Calculated properties

With r2SCAN+rVV10, we obtain for Co<sub>2</sub>NiGe<sub>2</sub> (space group P-6m2, no. 187) (remark: not the ground state) a net moment of 0.49 μB per atom.
With HISS, we obtain for a (110)-oriented surface of Zn<sub>4</sub>AuPt<sub>3</sub> (space group P4/mmm, no. 123) (film 6.0 angstroms in thickness) a calculated band gap of 0.00 eV.
Calculations on AgNCO (space group P2<sub>1</sub>/m, no. 11) with r2SCAN+rVV10 yield a lattice constant a of 3.275 Å, a lattice constant b of 6.111 Å and a lattice constant c of 5.608 Å. As measured, it has a = 5.474, b = 6.378, c = 3.417 Å (neutron powder diffraction, on the paper's own axes).
Calculations on AuPd<sub>2</sub>Y<sub>3</sub>Mg<sub>3</sub> (space group P-62m, no. 189) with DFT-PBEsol yield a calculated band gap of 0.00 eV.